First-principles data

[rev-vdW-DF2] TaSe2 in No. 166, +2.4% strain along [1-100], no Poisson relaxation: calculated energy band gap = 0.0 eV; vs experimental value: unstrained TaSe2 (P63/mmc): band gap = 0 eV (a metal, no gap)
[DFT-r2SCAN] V2WSiGe5 in No. 1, [010] axis strained uniaxially by -1.2%: calculated energy band gap = 0.0 eV
[DFT-r2SCAN] LiCu2SbSe4 in No. 121 (remark: doubtful: the gap is so narrow that the bands may be crossed or inverted): calculated energy band gap = 0.1 eV
[DD-RSH-CAM] Pb2ZnO2Cl2 in No. 12: calculated energy band gap = 4.2 eV
[WC] ZrTa6C7 in No. 12, biaxial ε_∥ = +1%, (001) plane: calculated energy band gap = 0.0 eV
[DFT-r2SCAN] Ba3Sr2CaO6 in C2: calculated energy band gap = 2.9 eV
[DFT-r2SCAN] Hf6CN5 in No. 12, [010] axis strained uniaxially by -2.4%: calculated energy band gap = 0.0 eV
[HSE06+D3] CI3F3Si in No. 12, pressurized to 3 GPa: calculated energy band gap = 3.6 eV
[DFT-HSE06] CsHg2InTe4 in No. 23: calculated energy band gap = 2.2 eV
[GW (G0W0@PBEsol)] Mg8SSe7 in No. 156, biaxial ε_∥ = -4.5%, (0001) plane: calculated energy band gap = 3.9 eV
[DFT-PBEsol] PbMoF6 in No. 149, [0001] axis strained uniaxially by -1.5%: calculated energy band gap = 0.0 eV
[DFT-HSE06] AlAsO4 in No. 20, biaxial ε_∥ = -1%, (001) plane: calculated energy band gap = 6.2 eV
[N12] Si4GeSn3 in No. 156, biaxial ε_∥ = +1.6%, (0001) plane: calculated energy band gap = 0.0 eV
[DFT-r2SCAN] Zr3Sn3Ta2N2 in No. 69: calculated energy band gap = 0.0 eV
[DFT-r2SCAN] YCrPd6 in No. 123 (remark: not the ground state): calculated energy band gap = 0.0 eV
[HSEsol] MoB in No. 141, [001] axis strained uniaxially by +1%: calculated energy band gap = 0.0 eV; vs experimental value: unstrained MoB (α, I41/amd): band gap = 0 eV (metallic, no gap)
[DFT-PBEsol] HfTiAg10 in No. 139, [001] axis strained uniaxially by +1%: calculated energy band gap = 0.0 eV
[GW (G0W0@r²SCAN)] C3H20Cl2N2O5Pt in No. 2, pressurized to 2 GPa: calculated energy band gap = 4.7 eV
[revTPSS] MgY2Ni4Si3 in No. 115, biaxially strained by +1.5% in the (110) plane, cell otherwise fixed: calculated energy band gap = 0.0 eV
[LAK] TiMnSb in P4/nmm: calculated energy band gap = 0.0 eV
[SCAN+rVV10] RbCuWO4 in No. 82, biaxial ε_∥ = +3%, (001) plane: calculated energy band gap = 1.6 eV
[DFT-HSE06] NbAg3 in P4/nmm, -1% uniaxial strain along [001]: calculated energy band gap = 0.0 eV
[DFT-PBEsol] KRb5Cu2Br4 in No. 12: calculated energy band gap = 2.2 eV
[HSE12s] Nb8Au in I4/mmm, +1% biaxial strain in the (001) plane: calculated energy band gap = 0.0 eV